Computed values

Stillinger-Weber (force field) predicts that HgCdSeTe [Pm] has a cell volume per atom of 30.8 Å³ per atom.
MACE-MPA-0 (machine-learned potential) gives PtCo$_2$Pd$_5$ [Pm] (remark: without LO-TO splitting) a highest phonon wavenumber at q = 0 (without LO–TO splitting) of 224 1/cm.
EAM (force field) gives FePtNi$_6$ [Cmcm] (remark: without LO-TO splitting) a highest phonon wavenumber at q = 0 (without LO–TO splitting) of 311 1/cm.
PBE gives SnZnSSe [P4/mmm] a mean density of states in a window of roughly ±0.2 eV centred on E$_F$ of 0.228 states/eV per atom and an average band velocity magnitude at E$_F$ of 8.227 10⁵ m/s.
As measured, CrN (Fm-3m) has a volume of 8.92 Å³/atom (diffraction). BLYP gives rock-salt CrN (remark: not the ground state; doubtful) a cell volume per atom of 9.4 Å³ per atom.
When InP (F-43m) is measured, the band gap is 1.3 eV (p-type). GW (G0W0@LDA) predicts that ZB InP (uniaxial strain ∥ [110]: +0.75%) has a calculated band-gap energy of 1.12 eV.
r2SCAN gives ordered Al$_{0.5}$In$_{0.5}$BSb$_2$ [P$\bar{4}$m2] ((110)-plane biaxial strain: +2%, cell clamped out of plane) a calculated band-gap energy of 0.00 eV.
PBE gives ordered Hf$_{0.25}$Zr$_{0.25}$Ti$_{0.5}$Si [Pm] ((001) in-plane biaxial strain of +2.4%) a mean density of states in a window of roughly ±0.2 eV centred on E$_F$ of 0.303 states/eV per atom, an E$_{strained}$ − E$_{unstrained}$ of 15.18 meV atom⁻¹ and a ⟨σ$_∥$⟩ (tension positive) of 5.942 GPa.
PBE gives RuMoN$_2$ [P$\bar{6}$m2] a mean density of states in a window of roughly ±0.2 eV centred on E$_F$ of 0.838 states/eV per atom and an average band velocity magnitude at E$_F$ of 3.184 10⁵ m/s.
PBE gives CoNi$_2$Cu [P$\bar{6}$m2] a mean density of states in a window of roughly ±0.2 eV centred on E$_F$ of 1.204 states/eV per atom, an average band velocity magnitude at E$_F$ of 2.810 10⁵ m/s, a spin polarization P close to the Fermi level of -70.75 %, a largest atomic spin magnetic moment of 1.722 μ_B, a polarization-averaged intraband plasma energy of 6.149 eV and a basal-plane Drude plasma energy ħω_p of 6.250 eV.
PET-MAD-S 1.6 (machine-learned potential) predicts that cubic SrHfO$_3$ [Pm$\bar{3}$m] (P = 8 GPa) has a softest optical mode frequency at q = 0 (negative if unstable) of 46.92 1/cm.
PBE predicts that SrPbTi$_2$O$_6$ [Imm2] has a ΔH$_f$ of -2.72 eV/atom.
PET-OMat-S (machine-learned potential) predicts that Co2OS [R3m] (remark: doubtful: it relaxed to a cell whose proportions differ from the given one's by over 8%) has a cell volume per atom of 12.7 Å³ per atom.
Experimentally, unstrained RbBr (Fm-3m) has a band gap of 7.2 eV. PBE0@PBE gives B1 RbBr ((001) in-plane biaxial strain of -1%) a calculated band-gap energy of 6.30 eV.
PBEsol predicts that AgPdNi$_2$Si$_4$ [Pm] has an avg. NN distance at the Ag site (10 neighbors) of 2.632 Å.
WC gives ordered Zn$_{0.5}$Cd$_{0.5}$Ga$_2$O$_4$ [F$\bar{4}$3m] a directionally averaged hole effective mass (harmonic mean) of 2.005 m₀.